Calculated properties

Q: What does rVV10 give for Sn4SSe6Te in P3m1 (+1.5% uniaxial strain along [11-20])?
A: The mean atomic volume is 27.4 Å^3/atom.

Task: estimate the HSE06+D3 result for TaNbI₆Br₂ in C2, monoclinic (+0.75% uniaxial strain along [010]).
Answer: mean atomic volume 36.3 Å^3/atom

Q: What does rVV10 give for C₅H₅Br₅ in P2₁/c, monoclinic (at 2 GPa)?
A: The mean atomic volume is 14.6 Å^3/atom.
In the lab, C5H5Br5 (P21/c) at ambient pressure shows a volume of 16.50 Å³/atom (150 K, diffraction).

Task: estimate the DFT (PBEsol) result for K₂NbCl₂Br₄ in C2/m, monoclinic (at 0.5 GPa).
Answer: mean atomic volume 28.2 Å^3/atom